DFT results

crystal; space group; system; expt.; method; calculated band gap [eV]
TaSi2; I4/mmm; -; TaSi2 (P6422): band gap = 0 eV (a metal, no gap); r2SCAN meta-GGA; 0.00
CuNiAlB2; Cmmm; 1 + 1 superlattice; -; DFT-LDA; 0.00
tetragonal Ta4VWMn2; P4/mmm; superlattice with a 1 + 1 repeat; -; optB88-vdW; 0.00
1T-PdSe2; -; -; PdSe2 (distorted pyrite-type orthorhombic, Pbca): band gap = 0.4 eV; DFT-LDA; 0.00
monoclinic Ni2GaSnAl; P2/m; superlattice with a 1 + 1 repeat; -; HSE12s; 0.00
CoIrAl2; P4/mmm; 3 + 3 superlattice; -; HSE06 hybrid DFT; 0.00
Hf3Zr3Ge2N; P31m; 1 + 1 superlattice; -; r2SCAN+rVV10; 0.00
trigonal Ag4PtAu; P-3m1; superlattice with a 1 + 1 repeat; -; DFT (PBEsol); 0.00